Q: What does r2SCAN meta-GGA give for Ti3MoAl2 [P-3m1]?
A: The ratio of the second-greatest to the greatest of the three principal plasma energies is 1, the share of sunlight that a flat surface absorbs is 43 %, the transmittance of daylight through a film 200 nm thick is 0.00 %, the plasmonic quality −ε1/ε2 at 555 nm is 0.00, the reflectance at 555 nm is 58 % and the contrast of the reflectance between polarisations at 555 nm is 0 points.

Task: estimate the r2SCANh, of the electrons alone, at long wavelengths result for GaSiO3 [#15].
Answer: birefringence 0.036 and refractive index 1.627

Q: What does r2SCAN meta-GGA give for a LaIrCu(101) slab [#62]?
A: The surface energy is 1.10 J/m2.

Task: estimate the r2SCAN meta-GGA result for Ni2MnIn [Fm-3m].
Answer: density 8.71 g/cm³, energy above competing phases 49 meV/atom, cohesive energy 3.94 eV/atom and states at Fermi level 0.83 per eV per atom

Task: estimate the r2SCAN meta-GGA result for L21 Rh2MnAl.
Answer: volume 13.6 Å³/atom

Task: estimate the DD-r2SCANH result for CaTi4O9 [P4/n].
Answer: excess of the least direct gap over the band gap by DD-r2SCANH 0.02 eV

Task: estimate the r2SCAN meta-GGA result for CdAl4Sb4S [#82].
Answer: bulk modulus 54 GPa

Q: What does r2SCAN meta-GGA give for ordered inverse spinel Mn2TiO4?
A: The volume is 11.4 Å³/atom.
As measured, it has a volume of 11.64 Å³/atom (diffraction).

Task: estimate the r2SCAN+rVV10 result for GeS2 [P63mc].
Answer: lattice thermal conductivity along a at 300 K by the Boltzmann equation in r2SCAN 13.08 W/(m K), lattice thermal conductivity along b at 300 K by the Boltzmann equation in r2SCAN 13.08 W/(m K), lattice thermal conductivity along c at 300 K by the Boltzmann equation in r2SCAN 1.86 W/(m K), free path beyond which half of the heat is carried at 300 K by the Boltzmann equation in r2SCAN 36.0 nm, mean lattice thermal conductivity with one isotope of each element at 300 K by the Boltzmann equation in r2SCAN 9.47 W/(m K) and share of the heat-carrying phonons' scattering that is by four-phonon collisions at 300 K by the Boltzmann equation in r2SCAN 3.9 %

Task: estimate the r2SCAN meta-GGA result for a CaRhSn2(041) slab [#63].
Answer: surface energy 0.82 J/m2

Q: What does r2SCAN+rVV10 give for a Ca3WO6(12-32) slab [#148]?
A: The surface energy is 1.29 J/m2.

Q: What does r2SCAN meta-GGA give for CoSb2O6 [P-31m]?
A: The shear modulus is 65 GPa and the Young's modulus is 169 GPa.